Simulation summary

compound & symmetry & system & functional & remark & result & measured \\
\hline
GeSe & - & two-dimensional crystal, +0.75% uniaxial strain along the shortest lattice vector & DFT-LDA & - & ionization potential (IP) 4.46 eV & - \\
Ge₂Sc₂Te₅ & P-3m1 & +1.2% isotropic strain within the (0001) plane & DFT-LDA & - & theoretical energy gap 0.71 eV & - \\
MgHg₂S₂Se & P3m1 & - & SevenNet-l3i5 (machine-learned potential) & - & Voigt–Reuss–Hill shear modulus 14.83 GPa; Hill-averaged Young's modulus 40.13 GPa; elastic tensor component C11 69.84 GPa; elastic tensor component C12 36.32 GPa; elastic tensor component C13 31.06 GPa; elastic tensor component C33 73.24 GPa & - \\
Ta₃W₄Ag & Pm & under uniaxial strain of -0.5% in the [010] direction & DFT (PBEsol) & - & mean density of states in a window of roughly ±0.2 eV centred on EF 0.719 states/eV per atom & - \\
LaTiO₃ & R-3c & - & SevenNet-l3i5 (machine-learned potential) & - & mean atomic volume 12.5 Å3/atom & LaTiO3 (Pm-3m): volume = 12.05 Å³/atom (diffraction) \\
BaMgF₂Cl₂ & Cm & - & r2SCAN meta-GGA & - & formation enthalpy -3.26 eV/atom & - \\
Ag₂PbGeTe₄ & Ama2 & -1.6% isotropic strain within the (001) plane & r2SCAN meta-GGA & - & theoretical energy gap 0.75 eV & - \\
C & - & sheet, -1.5% uniaxial strain along a shortest lattice vector & LCBOP (force field) & - & ΔE vs. the undeformed cell 5.961 meV per atom; σ2D (uniaxial, tensile positive) -4.923 N/m & - \\
CoAuCu2Sn4 & P3m1 & - & CHGNet 0.3.0 (machine-learned potential) & - & mean atomic volume 19.7 Å3/atom & - \\
AgO₂ & Fd-3m & constrained to the CuO₂ lattice & DFT (PBE) & doubtful & mean density of states in a window of roughly ±0.4 eV centred on EF 1.035 states/eV per atom & - \\
Zn2Cl3Br & P3m1 & - & DFT-LDA & - & mean atomic volume 20.5 Å3/atom & - \\
Sn5C4Ge & R3m & - & rev-vdW-DF2 & - & mean atomic volume 18.4 Å3/atom & - \\